C₂₈H₃₂O₄S₂ [#2] was studied in r2SCAN+rVV10, where its elastic constant (C11) equals 15.2 GPa, its elastic constant (C12) equals 9.7 GPa, its elastic constant (C13) equals 9.5 GPa, its elastic constant (C22) equals 28.2 GPa, its elastic constant (C23) equals 8.4 GPa and its elastic constant (C33) equals 16.1 GPa.

Within DFT-HSE06, ordered SnSe₀.₇₅S₀.₂₅ [#13] is found to have a theoretical band gap of 0.00 eV. When SnSe0.75S0.25 (alloy, Pnma) is measured, the band gap is 0.99 eV (77 K).

Within DFT-HSE06, LiAgIn₂S₄ [#82] is found to have a theoretical band gap of 2.37 eV.

Within DFT-r2SCAN, KTlSeO₃ [#164] is found to have a field gradient Vzz (Tl) of -2.74 ×10²¹ V/m², a field gradient's asymmetry (Tl) of 0.00, a field gradient Vzz (Se) of -32.7 ×10²¹ V/m², a field gradient's asymmetry (Se) of 0.00, a field gradient Vzz (O) of 13.0 ×10²¹ V/m² and a field gradient's asymmetry (O) of 0.09.

Within DFT-r2SCAN, Sr₂ClF₃ [#164] is found to have a nearest neighbours (Sr–F) of 2.42 Å, a nearest neighbours (F–F) of 2.68 Å and a nearest neighbours (Sr–Cl) of 3.20 Å.

Bi(HSeO3)(SeO3) [Cc] was studied in r2SCAN+rVV10, where its bulk over shear modulus equals 1.44, its longitudinal sound speed equals 3.08 km/s, its transverse sound speed equals 1.85 km/s, its mean sound speed equals 2.05 km/s, its Debye temperature equals 252 K and its minimum lattice thermal conductivity equals 0.65 W/(m K).

Within DFT-r2SCAN, TbCuIn [#189] is found to have a mean Bader charge (Tb) of 1.47 e, a mean Bader charge (Cu) of -0.99 e and a mean Bader charge (In) of -0.48 e.

Ti4ZnGaN2 [P-6m2] was studied in DFT-r2SCAN, where its states at the Fermi level per eV per atom of its element (Ti 3d) equals 0.74, its states at the Fermi level per eV per atom of its element (Zn 3d) equals 0.017, its states at the Fermi level per eV per atom of its element (Ga 4s) equals 0.011, its states at the Fermi level per eV per atom of its element (Ga 4p) equals 0.062 and its states at the Fermi level per eV per atom of its element (N 2p) equals 0.024.

RuP₃O₉ [#14] was studied in DFT-HSE06, where its sizes of the largest moments within atomic spheres (Ru) equals 0.65 μB.

Within r2SCAN+U, trirutile-type LiV₂F₆ is found to have a reflectance (450 nm) of 4 %, a reflectance (550 nm) of 3 %, a reflectance (633 nm) of 2 % and a reflectance (650 nm) of 2 %.

Sc₃Mg [#123] was studied in DFT-r2SCAN, where its formation energy equals 0.00 eV/atom.

Within r2SCAN+U, Na2WF6 [P42/mnm] is found to have an electrons per atom (filled shells, W 5d) of 3.3, a band centre from the valence band top (filled shells, W 5d) of -4.00 eV, an electrons per atom (filled shells, F 2p) of 5.6 and a band centre from the valence band top (filled shells, F 2p) of -4.98 eV.

Sc₈RuSn₂ [#71] was studied in DFT-r2SCAN, where its field gradient Vzz (Ru) equals -13.8 ×10²¹ V/m², its field gradient's asymmetry (Ru) equals 0.29, its quadrupole coupling size (Ru) equals 154 MHz, its highest NQR line (Ru) equals 45.4 MHz, its field gradient Vzz (Sn) equals -3.58 ×10²¹ V/m² and its field gradient's asymmetry (Sn) equals 0.53.

MgV₂Se₄ [#12] was studied in DFT-r2SCAN, where its effective density of valence states at 300 K equals 7.2e+19 per cm³, its distance to the next valence band of its spin equals 0.31 eV and its distance to the valence top of the other spin equals 0.40 eV.

Within DFT-r2SCAN, Pd₃GaSn [#11] is found to have a nearest neighbours (Pd–Ga) of 2.48 Å and a nearest neighbours (Pd–Sn) of 2.66 Å.

Within r2SCAN+U, SrGa2UBr8 [P2/m] is found to have a magnetisation of 0.052 T.

Within DFT-r2SCAN, Ag₄OF₂ [#139] is found to have a mean Bader charge (Ag) of 0.63 e, a mean Bader charge (O) of -1.04 e and a mean Bader charge (F) of -0.74 e.

Within DFT-r2SCAN, Pb₂NiPaS₅ [#36] is found to have a hole mass (along a) of 3.9 m_e, a hole mass (along c) of 7.2 m_e and a hole mass (along b) of 14 m_e.

BaGdI₄ [#15] was studied in r2SCAN+rVV10, where its theoretical least direct gap equals 0.48 eV and its theoretical band gap with spin-orbit coupling equals 0.23 eV.

La₂Ag₃AuGa₄ [#115] was studied in DFT-r2SCAN, where its electrons per atom (filled shells, Au 5d) equals 9.5, its band centre from the Fermi level (filled shells, Au 5d) equals -4.86 eV, its electrons per atom (filled shells, Ga 4s) equals 1.3, its band centre from the Fermi level (filled shells, Ga 4s) equals -6.36 eV, its electrons per atom (filled shells, Ga 4p) equals 2.4 and its band centre from the Fermi level (filled shells, Ga 4p) equals -2.53 eV.

Within DFT-r2SCAN, Ca₃Pt₂Au [#123] is found to have a states at Fermi level with spin-orbit coupling of 0.34 per eV per atom.

Within r2SCAN+rVV10, Mg(XeF₂)₂(AsF₆)₂ [#55] is found to have a formation energy of -2.09 eV/atom.

Within DFT-r2SCAN, CuAu₅Al [#63] is found to have a mean Bader basin volume (Cu) of 12.4 Å³, a mean Bader basin volume (Au) of 19.9 Å³ and a mean Bader basin volume (Al) of 6.3 Å³.

Within r2SCAN+rVV10 shifted to the HSE06 gap, YAuSnSe₃ [#62] is found to have a refractive index at 589 nm (along a) of 4.42, a refractive index at 589 nm (along b) of 4.01 and a refractive index at 589 nm (along c) of 4.06.

Within DFT-r2SCAN, ScRu₂Sn₂ [#59] is found to have a mean Bader charge (Sc) of 1.54 e, a mean Bader charge (Ru) of -1.04 e and a mean Bader charge (Sn) of 0.27 e.

Within r2SCAN+rVV10, AuInTe₄ [#12] is found to have a theoretical band gap of 0.00 eV.

Within DFT-r2SCAN, UPuN2 [R-3m] is found to have a unscreened plasma energy of free electrons of 2.37 eV, a least unscreened plasma energy over polarisations of 2.17 eV, a lowest plasmon of 16.02 eV, a sunlight absorbed by an opaque piece of 54 %, a daylight through a 10 nm film of 33 % and a width of hyperbolic range of 0.00 eV.

Within DFT-r2SCAN, Li₈TaO₆ [#2] is found to have an elastic constant (C44) of 92.5 GPa, an elastic constant (C55) of 54.5 GPa, an elastic constant (C66) of 66.4 GPa, an elastic constant (C14) of -6.5 GPa, an elastic constant (C15) of 13.9 GPa and an elastic constant (C16) of 0.4 GPa.

Within r2SCAN+U, Ba2CoTaO6 [Immm] is found to have a largest spin moment within a sphere of 3.05 μB.

Y2Cu4Ga3Si [P-4m2] was studied in DFT-r2SCAN, where its electrons per atom (filled shells, Ga 4p) equals 2.6, its band centre from the Fermi level (filled shells, Ga 4p) equals -2.84 eV, its electrons per atom (filled shells, Si 3p) equals 3.1 and its band centre from the Fermi level (filled shells, Si 3p) equals -3.69 eV.

Within r2SCAN+U, Mg₂ZnMnO₄ [#121] is found to have a distance to the next valence band of its spin of 0.00 eV.

Within DFT-HSE06, Na3Mg2F7 [I4/mmm] is found to have a theoretical least direct gap of 8.38 eV and a theoretical band gap with spin-orbit coupling of 8.21 eV.